Calculated properties

1. TiSnSr2O6 [No. 225], +2.4% uniaxial strain parallel to [110]: PET-OMAD-S+D3(BJ) (machine-learned potential) V/N 12.5 Å³/atom
2. ZrHfN [No. 65]: DFT-PBE lowest zone-center optical phonon frequency (negative if imaginary) 27.30 cm^-1
3. CdPTe3 [No. 12], (001) biaxial strain, ε = -4.5%: PBE+D3(BJ) (remark: doubtful) strain energy 31.58 meV atom⁻¹
4. zirconium disulfide (ZrS2) [No. 225]: DFT (LDA) V/N 19.3 Å³/atom
5. MgIn3 [P4/mmm], started as P4/mmm: DFT (LDA) (remark: doubtful) lowest zone-center optical phonon frequency (negative if imaginary) 36.60 cm^-1
6. lithium gallate (LiGaO2) [No. 33]: GLLB-SC direction-averaged hole mass m_h (harmonic mean) 1.313 m_0
7. Cd3Se2Te [P3m1]: HSE06@PBE calculated lowest direct bandgap 0.843 eV
8. Sn4Pt3PdTi4 [No. 215], strained +4.5% in shear between [110] and [001]: DFT-HSE06 calculated lowest direct bandgap 0.956 eV
9. GaInPAs [No. 156], (0001) biaxial strain, ε = +1%: DFT-PBE unit-cell parameter a 4.166 Å, lattice constant c 13.59 Å, mass density 4.723 g/cc, average nearest-neighbor distance ⟨d_NN⟩ 2.506 Å, shortest In nearest-neighbour distance 2.566 Å, d_max from In to its first coordination shell 2.680 Å
10. Zn6S5Se [P-4m2]: revTPSS calculated energy band gap 2.11 eV
11. titanium orthosilicate (TiSiO4) [No. 13], at 8 GPa: DFT-PBEsol calculated energy band gap 2.50 eV
12. CdCu2O4 [No. 227]: SevenNet-0 (machine-learned potential) bulk modulus 151 GPa
13. FeMnCdO4 [No. 62]: PBE+U calculated E_g sampled on the k-grid (possibly larger than the full-zone gap, set to 0 when less than 0.1 eV) 0.73 eV
14. MgCdTe2 [No. 156]: PBEsol+D3(BJ) V/N 33.0 Å³/atom
15. CuAl [No. 166]: DFT (LDA) D(E) averaged from about 0.2 eV below to about 0.2 eV above E_F 0.308 states/eV per atom, ⟨v_F⟩ 9.695 10⁵ m/s
16. HfPtNi2Si4 [Pm]: WC (remark: doubtful: it includes the strain energy of another functional's geometry) formation energy per atom -0.53 eV per atom
17. Ga2InLuO6 [No. 164], (0001) biaxial strain, ε = -2%: DFT-PBEsol lattice strain perpendicular to the (0001) planes 2.119 %
18. AgAuCu2 [No. 25], (001) biaxial strain, ε = -1%: PET-MAD-S 1.6 (machine-learned potential) V/N 14.6 Å³/atom
19. scandium nitride (ScN) [No. 194], starting from the NiAs-type structure: DFT-PBE V/N 11.9 Å³/atom [measured: ScN (Fm-3m): volume = 11.39 Å³/atom (diffraction)]
20. Zn4CdS4Se [No. 160], (0001) biaxial strain, ε = +1.5%: DFT-PBEsol V/N 21.3 Å³/atom
21. Fe2BiTiO6 [No. 146]: DFT-r2SCAN (remark: doubtful: it includes the strain energy of another functional's geometry) formation energy per atom -1.93 eV per atom
22. Cr6PSb5 [R32]: SevenNet-l3i5 (machine-learned potential) (remark: without LO-TO splitting) ω_max(Γ) 283 cm^-1
23. La2SSe2 [No. 187]: MACE-MPA-0 (machine-learned potential) V/N 34.9 Å³/atom
24. Cd4MgO5 [No. 186]: SevenNet-l3i5 (machine-learned potential) elastic tensor component C44 20.11 GPa
25. ZrHfN2 [No. 12]: vdW-DF-cx formation energy per atom -2.15 eV per atom
26. barium carbonate (BaCO3) [No. 160]: HSE06@PBE calculated lowest direct bandgap 6.618 eV
27. CuNb3 [No. 221]: DFT-r2SCAN formation energy per atom 0.15 eV per atom
28. HgZn3S2Se2 [Cm]: DFT-r2SCAN shortest Hg nearest-neighbour distance 2.520 Å, d_max from Hg to its first coordination shell 2.631 Å
29. zirconium titanate (ZrTiO4) [No. 31], (001) biaxial strain, ε = -0.5%: DFT-PBE V/N 11.8 Å³/atom
30. Ti4InAlC2 [P-6m2]: DFT-PBE formation energy per atom -0.73 eV per atom
31. TiMo [Cmmm], at 12 GPa: DFT-PBE unit-cell parameter a 3.107 Å, unit-cell edge length b 4.579 Å, lattice constant c 4.219 Å, mass density 7.957 g/cc, average nearest-neighbor distance ⟨d_NN⟩ 2.620 Å, shortest Ti nearest-neighbour distance 2.620 Å
32. EuCoC4 [Pbam]: PBE+U net magnetic moment μ 1.02 μ_B/atom